Within GGA-PBE, SiGe [P3m1] (at 4 GPa) is found to have a direction-averaged hole mass mh (harmonic mean) of 0.154 mₑ.
RuNiSi2 [P21] was studied in LAK (remark: doubtful: it includes the strain energy of another functional's geometry), where its ΔHf equals -0.50 eV atom⁻¹.
orthorhombic ordered AlAs0.875P0.125 [Pmm2] was studied in GGA-PBEsol, where its ΔHf equals -0.45 eV atom⁻¹.
Within GGA-PBEsol, hexagonal LiTaF3 [P6_3/mmc] is found to have a unit-cell parameter a of 5.470 Å, a lattice constant c of 6.603 Å, a mass per unit volume of 4.753 g/cm^3 and an average distance from each atom to its closest neighbor of 1.874 Å.
SiC [P63/mmc] was studied in GLLB-SC, where its average electron effective mass equals 0.28 mₑ. Experiment gives SiC (phase not stated) an electron mass of 0.6 m_e (mean value).
orthorhombic ordered Sb0.5P1.5Ga [Imm2] was studied in GGA-PBEsol, where its volume per atom equals 21.3 Å³/atom.
MgZnO2 [Pmn21] was studied in r²SCAN+rVV10, where its volume per atom equals 11.7 Å³/atom.
Mg3SeTe2 [P3m1] (-1% biaxial strain in the (0001) plane) was studied in LDA, where its volume per atom equals 30.2 Å³/atom.
Within optB88-vdW, monoclinic Hf2ZrTiN4 [P2/m] (+1% (001) biaxial strain) is found to have a near-Fermi-level density of states (DOS, window half-width ≈ 0.2 eV) of 0.395 states/eV per atom.
Within GGA-PBEsol, C-type La2O3 is found to have a mass per unit volume of 6.030 g/cm^3, an average distance from each atom to its closest neighbor of 2.398 Å, a unit-cell parameter a of 11.28 Å and a mean distance between the lanthanum site and the 6 closest atoms of 2.425 Å. Experimentally, it has a density of 5.898 g/cm³ (cubic) and a = 11.38 Å (bixbyite type).
Within PET-OMat-S (machine-learned potential), Ti3SeS2 [P-6m2] is found to have a bulk modulus of 126 GPa.
monoclinic Ta2NbPO10 [Pm] was studied in PET-OMat-S (machine-learned potential), where its volume per atom equals 13.4 Å³/atom.
Within r²SCAN, orthorhombic SrLaCrO4 [P2_12_12_1] is found to have a maximum site-projected spin moment of 2.760 μB. When SrLaCrO4 (tetragonal K2NiF4-type layered perovskite, I4/mmm) is measured, the ordered moment is 2.25 μB (single crystal, for Cr, 4 K, single-crystal neutron diffraction).
CdZnAl4O8 [F-43m] (+1.5% uniaxial strain along [110]) was studied in GGA-PBE, where its calculated bandgap energy equals 3.03 eV.
Within GGA-PBEsol, trigonal ordered In0.5Ga0.5P [P3m1] (+3% uniaxial deformation along [11-20]) is found to have a unit-cell parameter a of 3.988 Å, a lattice constant c of 13.13 Å, a mass per unit volume of 4.438 g/cm^3, an average distance from each atom to its closest neighbor of 2.422 Å, a minimum first-shell coordination distance d_min of P of 2.360 Å and a longest P–X distance (X = first-shell neighbor) of 2.550 Å.
orthorhombic InNa3Se2 [Pmmm] was studied in r²SCAN, where its mass per unit volume equals 3.006 g/cm^3, its average distance from each atom to its closest neighbor equals 2.774 Å, its unit-cell parameter a equals 4.130 Å, its length of lattice vector b equals 5.424 Å, its lattice constant c equals 8.427 Å and its mean distance between the selenium site and the 6 closest atoms equals 2.871 Å.
tetragonal Al2GaAs3 [I-4m2] (+3% (110) biaxial strain, out-of-plane dimension fixed) was studied in LDA, where its direction-averaged hole mass mh (harmonic mean) equals 0.136 mₑ, its elastic strain energy equals 19.90 meV per atom and its mean in-plane normal stress in the tension-positive convention equals 4.488 GPa.
orthorhombic Co2ZrSnH6 [Amm2] (+1.6% (001) biaxial strain) was studied in r²SCAN, where its near-Fermi-level density of states (DOS, window half-width ≈ 0.2 eV) equals 0.164 states/eV per atom, its spin polarisation of the electronic states near the Fermi level equals 34.11 % and its maximum site-projected spin moment equals 1.393 μB.
Within rigid-ion Morse (force field), LiCo2AlO4 [C2/m] is found to have a bulk modulus of 186 GPa.
Within GGA-PBEsol, monoclinic ordered Si0.5Ge2.5P4 [Pm] is found to have a volume per atom of 22.2 Å³/atom.
Within GGA-PBE, tetragonal ordered CoGa0.5Al0.5 [P4/mmm] (+2% (110) biaxial strain) is found to have a unit-cell parameter a of 2.885 Å, a lattice constant c of 5.856 Å, a mass per unit volume of 7.314 g/cm^3, an average distance from each atom to its closest neighbor of 2.481 Å, a minimum first-shell coordination distance d_min of Co of 2.479 Å and a longest Co–X distance (X = first-shell neighbor) of 2.543 Å.
Within PET-OMat-S (machine-learned potential), InGa2AlSb4 [P1] is found to have a volume per atom of 31.6 Å³/atom.
AuAg2Cd [P3m1] was studied in GGA-PBE, where its ΔHf equals -0.04 eV atom⁻¹.
monoclinic NbAsP [Cm] was studied in GGA-PBEsol, where its volume per atom equals 16.7 Å³/atom.